First-principles data

We ran DFT-PBEsol on ScNi2Si2 in I4/mmm, No. 139 and found that its mean atomic volume is 13.5 Å^3/atom. When K2MnCl4Br2 in I4/mmm, No. 139 is calculated with DFT-HSE06, the mean atomic volume is 28.3 Å^3/atom. When Cd6Te5Se in Cm, No. 8 (+1.5% biaxial strain in the (010) plane) is calculated with MACE-MPA-0 (machine-learned potential), the mean atomic volume is 36.2 Å^3/atom. We ran r2SCAN-L on ordered Ga0.25Al0.75P0.75Sb0.25 in Cm, No. 8 (-3% uniaxial strain along [010]) and found that its mean atomic volume is 22.0 Å^3/atom. When Hg2Ga2Se3Te in R3m is calculated with HSE06+D3(BJ), the mean atomic volume is 28.2 Å^3/atom. We ran DFT-r2SCAN on TaIrPtZn in I-4m2 and found that its mean atomic volume is 15.0 Å^3/atom. We ran HSEsol on ordered In0.75Ga0.25As0.25Sb0.75 in Pm, No. 6 and found that its mean atomic volume is 30.9 Å^3/atom. When carbon subsulfide in Cmce, No. 64 (at 0.5 GPa) is calculated with r2SCAN+D3(BJ), the mean atomic volume is 19.8 Å^3/atom. When ordered Ge0.5Si0.5S2 in I-4, No. 82 is calculated with DFT-PBEsol, the mean atomic volume is 22.5 Å^3/atom. We ran DFT (LDA) on PdPtH6 in R-3 and found that its mean atomic volume is 7.8 Å^3/atom. We ran MACE-MPA-0 (machine-learned potential) on Ca2MgSe3 in Cc, No. 9 and found that its mean atomic volume is 32.7 Å^3/atom. When ordered LiGa0.5Al0.5Se2 in I-42m, No. 121 is calculated with DFT-r2SCAN, the mean atomic volume is 22.9 Å^3/atom. When Ag2AlBSe4 in I-4, No. 82 is calculated with PET-OMAD-S (machine-learned potential), the mean atomic volume is 21.3 Å^3/atom. When MgSn4Se5 in R-3m, No. 166 is calculated with SCAN+rVV10, the mean atomic volume is 25.8 Å^3/atom. We ran r2SCAN+D3(BJ) on InGa5Te3Se3 in Cm, No. 8 (+1% uniaxial strain along [010]) and found that its mean atomic volume is 28.6 Å^3/atom. We ran DFT-HSE06 on BaAuZn2 in R3m and found that its mean atomic volume is 26.1 Å^3/atom. When Zr2GaBi3 in P-4m2 is calculated with DFT-PBEsol, the mean atomic volume is 23.8 Å^3/atom. We ran DFT (LDA) on K2TlAsBr6 in R3, No. 146 and found that its mean atomic volume is 33.1 Å^3/atom. When GaAl2N3 in Imm2 is calculated with MACE-MPA-0 (machine-learned potential), the mean atomic volume is 11.0 Å^3/atom. When MgYScAl in F-43m is calculated with rSCAN, the mean atomic volume is 22.8 Å^3/atom. We ran r2SCAN+D3(BJ) on CdI2-type germanium disulfide and found that its mean atomic volume is 19.6 Å^3/atom. In the lab, GeS2 (I-42d) shows a volume of 22.88 Å³/atom (diffraction). We ran r2SCAN+SOC on TaAgAl in P4/nmm and found that its mean atomic volume is 17.1 Å^3/atom. When Cu4TiTe4 in I-42m, No. 121 is calculated with DFT (LDA), the mean atomic volume is 22.7 Å^3/atom. We ran SCAN+rVV10 on TaTiHf2Nb2Si4 in P2/m, No. 10 and found that its mean atomic volume is 16.1 Å^3/atom. We ran OFR2 on K2TlGaSe6 in Cm and found that its mean atomic volume is 28.1 Å^3/atom. When Na2SiSeO6 in R3, No. 146 (+1.5% biaxial strain in the (11-20) plane) is calculated with DFT-r2SCAN, the mean atomic volume is 10.8 Å^3/atom. We ran r2SCAN+rVV10 on ordered Sn0.5Si0.5STe in P2_1, No. 4 and found that its mean atomic volume is 31.7 Å^3/atom. When MnPt5 in Cmmm, No. 65 (-1% biaxial strain in the (010) plane) is calculated with DFT-r2SCAN, the mean atomic volume is 15.0 Å^3/atom. We ran DFT-r2SCAN on Zr3AuZn2 in P4/mmm, No. 123 and found that its mean atomic volume is 18.9 Å^3/atom. We ran optB86b-vdW on Ru2RhCo in P2/m and found that its mean atomic volume is 12.8 Å^3/atom. We ran DFT-HSE06 on Fe2Pt in Cmmm and found that its mean atomic volume is 13.8 Å^3/atom. When ordered Sn0.4Ge0.6 in C2/m, No. 12 is calculated with GFN1-xTB (tight binding), the mean atomic volume is 27.4 Å^3/atom.